Computed values

Calculations on Y2PdGe in P21/m, no. 11 with MACE-MPA-0 (machine-learned potential) (remark: without LO-TO splitting) yield a top optical phonon of 166 cm-1.

With HSE06+D3(BJ), we obtain for C20H10N2 in P-1 (at 3 GPa) a volume of 8.7 Å³/atom. When C20H10N2 (P-1) at ambient pressure is measured, the volume is 10.24 Å³/atom (100 K, diffraction).

Calculations on Ga2Sb2NP3 in P3m1, no. 156 with r²SCAN yield a volume of 22.0 Å³/atom.

Calculations on Rb2NbBr2I4 in C2/m, no. 12 (+0.5% uniaxial strain along [100]) with vdW-DF3-opt1 yield a density of states within about 0.2 eV of the Fermi level of 1.098 states/eV per atom.

With OFR2, we obtain for SrPtTl6 in P4/mmm a density of states within about 0.2 eV of the Fermi level of 0.377 states/eV per atom.

Calculations on Co3Cu in P-6m2, no. 187 (+1.6% biaxial strain in the (0001) plane) with PBEsol yield a density of states within about 0.2 eV of the Fermi level of 0.994 states/eV per atom, a mean Fermi velocity of 2.724 10⁵ m/s, a spin polarisation near the Fermi level of -64.79 %, a largest spin moment on one atom of 1.578 μB, an energy relative to the unstrained cell of 7.273 meV/atom and a mean in-plane stress, positive in tension of 6.795 GPa.

With HSE06+D3, we obtain for 4H-stannic sulfide in P63mc, no. 186 (+2% uniaxial strain along [11-20]) a lattice constant a of 3.653 Å, a lattice constant c of 12.10 Å, a density of 4.287 g/cm³, a mean distance to the nearest neighbour of 2.542 Å, a shortest distance from Sn to its first shell of neighbours of 2.542 Å and a longest distance from Sn to its first shell of neighbours of 2.576 Å. In the lab, unstrained SnS2 (P-3m1) shows a density of 4.5 g/cm³ (288 to 298 K). In the lab, unstrained SnS2 (berndtite-4H, P63mc) shows a = 3.65, c = 11.8 Å.

With rMS-RPBEl, we obtain for Ir2RhTe8 in P-1, no. 2 a density of states within about 0.4 eV of the Fermi level of 0.329 states/eV per atom.